Computed values

When MnRu3Ga4 (space group P4/mmm, #123) is calculated with rMS-RPBEl, the electronic DOS in a window of about ±0.2 eV centered on the Fermi energy is 0.672 states/eV per atom, the spin polarization around the Fermi energy is -3.26 % and the maximum spin magnetic moment on a single atom is 2.854 μ_B. When Cs2NbVS4 (space group P-6m2, #187) is calculated with TM, the volume is 21.5 Å³ per atom. We ran PET-OMat-S (machine-learned potential) on CoPdZnO4 (space group Imma) and found that its Hill shear modulus is 53.76 GPa, its VRH Young's modulus is 145.0 GPa, its Poisson's ratio (Voigt–Reuss–Hill average) is 0.348, its longitudinal sound velocity vl (polycrystalline) is 5.981 km/s, its polycrystalline transverse sound velocity is 2.885 km/s and its Debye temperature ΘD from the average sound velocity is 436.4 K. When RbCoC4O4 (space group I-4, #82) is calculated with PET-OMat-S (machine-learned potential), the volume is 19.3 Å³ per atom. Experimentally, RbCoC4O4 (C2/c) has a volume of 19.09 Å³/atom (diffraction). When La4Os4AlGa (space group C2) is calculated with GGA-PBEsol, the density ρ is 10.77 g cm⁻³, the ⟨dNN⟩ is 2.709 Å, the lattice parameter a is 9.828 Å, the lattice constant b is 5.745 Å, the cell length c is 8.011 Å and the lattice angle β of the conventional cell is 105.5 °. When Gd4MnFe3Si4 (space group I-42m) is calculated with GGA-PBEsol, the enthalpy of formation is -0.66 eV/atom. When C22H19NOSe (space group P1, #1) is calculated with r²SCAN+D3(BJ), the lowest optical phonon frequency at Γ (imaginary shown as negative) is 45.35 1/cm. When B6NP4As (space group P3m1, #156) (at 5 GPa) is calculated with HSE, the theoretical band gap is 1.14 eV. When CaAl2Bi2 (space group P63/mmc, #194) is calculated with MACE-MPA-0 (machine-learned potential), the Hill shear modulus is 18.97 GPa, the VRH Young's modulus is 48.95 GPa, the elastic constant C11 is 68.77 GPa, the elastic constant C12 is 30.45 GPa, the elastic constant C13 is 25.99 GPa and the elastic constant C33 is 52.45 GPa. We ran GGA-PBEsol on CoAu2AgIn2 (space group R3m, #160) (remark: doubtful: it relaxed to a cell whose proportions differ from the given one's by over 8%) and found that its volume is 20.3 Å³ per atom. We ran r²SCAN on Cd5Hg3S8 (space group P3m1, #156) (+1.6% biaxial strain in the (11-20) plane) and found that its theoretical lowest direct bandgap is 0.538 eV. When Sc4AsTeSeS (space group P2/m) is calculated with BEEF-vdW (remark: doubtful: it includes the strain energy of another functional's geometry), the enthalpy of formation is -1.49 eV/atom.